Computed values

* Ir2Ca3B (C2/c, no. 15), neutral V_Ca (3-fold site), 24-atom simulation cell: DFT (PBEsol) DOS within ~0.4 eV of E_F 0.403 states/eV per atom
* Pb3BaO4 (Pm, no. 6): r2SCAN+D3(BJ) ΔE_f -1.72 eV/atom
* PbS2 (Pa-3): r2SCAN+SOC (remark: doubtful: it includes the strain energy of another functional's geometry) ΔE_f -0.33 eV/atom
* Cu4Sc3Si2 (P-62m, no. 189), (10-10) surface plane, thickness t = 16.4 Å: r2SCAN meta-GGA work function 3.47 eV
* Nb3CN2 (P-6m2, no. 187), neutral V_C, 48-atom cell, μ_i = μ_i(pure element): r2SCAN+SOC (remark: doubtful: it includes the strain energy of another functional's geometry) energy of formation 1.91 eV
* Ga3Ta5, (100)-cut slab, thickness ~10 Å, Al replacing the outermost Ga atoms: r2SCAN meta-GGA DOS within ~0.2 eV of E_F 0.763 states/eV per atom
* MgAl2O4 spinel (Fd-3m), Fe substituting for Al, 1 in 16: r2SCAN meta-GGA total spin moment per cell 5 μ_B, highest spin moment of any atom 4.137 μ_B
* InSbS4 (P2/m, no. 10), 2D slab, 2-layer: r2SCAN+rVV10 IP 6.60 eV
* BiCuAu5 (P4/mmm, no. 123): r2SCAN+SOC DOS within ~0.4 eV of E_F 0.353 states/eV per atom
* rutile titanium dioxide, Cr_Ti, 1/8 substitution: HSE06 hybrid DFT lattice parameter a 4.556 Å, unit-cell edge length c 2.940 Å, average nearest-neighbor distance at the 6-coordinate dopant site 1.913 Å, volume change per atom -1.215 %
* GaAu2Ba5 (Fmmm, no. 69), Li_Au, 1/8 substitution: r2SCAN meta-GGA DOS within ~0.4 eV of E_F 0.980 states/eV per atom
* alpha-silver gallium oxide (R-3m, no. 166), Hf_Ga, Hf doping level: 14.3%: HSE06 hybrid DFT calculated maximum bandgap in the neighbourhood of the Fermi energy 1.821 eV, calculated HOMO-LUMO gap 0.000 eV; vs observed: undoped AgGaO2 (α, delafossite, R-3m): band gap = 2.38 eV
* Al3GaB2As6 (P3m1, no. 156), Sn_As (site 6 of 6), 1/18 substitution: AM05 calculated HOMO-LUMO gap 0.000 eV
* TiIr2In (I4/mmm), neutral Ti-on-Ir antisite, 32-atom cell: HSE06 hybrid DFT DOS within ~0.4 eV of E_F 0.302 states/eV per atom
* dinickel silicide (Fm-3m, no. 225), (111) surface plane, thickness t = 9.1 Å: r2SCAN meta-GGA nearest-neighbor distance averaged over all atoms 2.250 Å, slab thickness between the outermost nuclei 7.172 Å, minimum interatomic distance 2.210 Å
* Sn2Ag4Au3 (C2/m, no. 12), (100) surface plane, thickness t = 8.9 Å: DFT (PBEsol) surface energy γ 0.92 J m-2
* Sb2AsS2 (C2/m), Ru substituting for S (3-fold site), 1 in 12: rVV10 substitutional energy 2.78 eV
* Ni5Mn (Cmmm, no. 65): vdW-DF2 DOS within ~0.2 eV of E_F 1.179 states/eV per atom, spin polarization near E_F -18.75 %, highest spin moment of any atom 3.096 μ_B
* Al5CuNi3Ir (P4mm, no. 99): r2SCAN+rVV10 ΔE_f -0.65 eV/atom
* Tl4SiS4 (Cc): r2SCAN meta-GGA lattice parameter a 12.73 Å, unit cell dimension b 11.42 Å, unit-cell edge length c 7.665 Å, cell angle beta (conventional cell) 113.6 degrees; vs observed: a = 12.518, b = 11.241, c = 7.567 Å (crystal structure determination by diffraction, on the paper's own axes)
* CuAuSr2 (P21/m, no. 11), (010) surface plane, thickness t = 8.9 Å: vdW-DF work function 2.09 eV
* RuW2Ta3 (P4/mmm, no. 123), (110) surface plane, thickness t = 6.8 Å: vdW-DF2 work function 4.97 eV
* CuYSrS3 (P21/m, no. 11), (010) surface plane, thickness t = 3.9 Å: r2SCAN meta-GGA E_vac − E_CBM 2.67 eV
* Pd4YP2 (P42/mnm, no. 136): optB88-vdW DOS within ~0.4 eV of E_F 0.590 states/eV per atom
* Cr3CN (Cmcm): DFT (PBEsol) ΔE_f -0.40 eV/atom
* Cu2YMg (Fm-3m, no. 225), (110) surface plane, thickness t = 11.6 Å: MGGAC work function 3.28 eV
* Ni7Co (Fm-3m, no. 225), Pd_Ni (next to 12 Ni), 1/28 substitution: r2SCAN+rVV10 DOS within ~0.4 eV of E_F 1.011 states/eV per atom, spin polarization near E_F -72.24 %, total spin moment per cell 27.63 μ_B, highest spin moment of any atom 1.961 μ_B
* MoNb (P4/nmm, no. 129), (100) surface plane, thickness t = 6.8 Å: r2SCAN meta-GGA work function 4.57 eV
* Mo4W3Ta4 (C2/m, no. 12), (100) surface plane, thickness t = 14.3 Å: DFT (PBEsol) DOS within ~0.2 eV of E_F 0.756 states/eV per atom
* Ga3InSr2S8 (P222, no. 16): DFT (PBEsol) average electron effective mass 0.52 mₑ
* Cd2MgS3 (Cmc21, no. 36), (100) surface plane, thickness t = 6.1 Å: HSEsol+SOC calculated minimum direct energy gap 3.377 eV
* Ag5Au (P4/mmm, no. 123): DFT (PBEsol) ΔE_f -0.02 eV/atom